First-principles data

DFT-r2SCAN run on Cu2NiLa2(1 0 -1) surface in C2/m, #12, no spin finished: specific surface energy = 1.04 J m⁻²
DFT-r2SCAN run on W2VTiC4 in R-3m, #166 finished: G = 245 GPa, Young's modulus E = 590 GPa
DFT-PBEsol run on MgLaNaTeO6 in P2_1, #4 finished: E_f = -2.26 eV per atom
DFT-HSE06 run on GaPO4 in P2/c finished: magnetic moment = 0.00 Bohr magnetons per atom
DFT-r2SCAN run on silver tantalate(1 0 0) surface in C2/c, #15 finished: VBM depth below vacuum = 5.86 eV
DFT-r2SCAN run on Ni7CoSi8(2 0 -1) surface in P-1, #2, no spin finished: E_vac − E_F = 5.01 eV
DFT-r2SCAN run on GeB4O7 in Pmn21, (100) surface finished: specific surface energy = 0.55 J m⁻²
r²SCAN+rVV10 run on Ru4PoTe7 in R3, #146 finished: magnetic moment = 0.00 Bohr magnetons per atom
DFT-r2SCAN run on SnNiGe2As4(1 1 2) surface in I-42m, #121 finished: r²SCAN adsorption energy E_ads of molecularly adsorbed H2 = -0.19 eV
DFT-r2SCAN run on GdSiSe3 in P2_1/c, #14 finished: volume per atom = 24.8 Å³/atom
r²SCAN+rVV10 run on U3Ca2O4Cl14 in P-1, #2 finished: E_f = -2.38 eV per atom
DFT-HSE06 run on Y2Si2O7 in P41212 finished: volume per atom = 12.2 Å³/atom [expt.: Y2Si2O7 (C2/m): volume 12.91 Å³/atom (100 K, diffraction)]
DFT-r2SCAN run on Be3B2N4 in P6_3mc, #186 finished: calculated bandgap = 4.50 eV
optB86b-vdW run on PdCuTe2 in R3m, #160 finished: density = 7.48 g cm⁻³, decomposition energy (negative if stable) = 112 meV/atom, DOS at E_F = 0.46 per eV per atom
DFT-HSE06 run on HfCd2SiO6 in P2_1/c, #14 finished: calculated smallest valence-to-conduction band separation at the same k-point = 3.90 eV
DFT-r2SCAN run on rutile germania in P4_2/mnm, #136 finished: bulk modulus K = 252 GPa [expt.: bulk modulus 259 GPa (single crystal, ultrasonics)]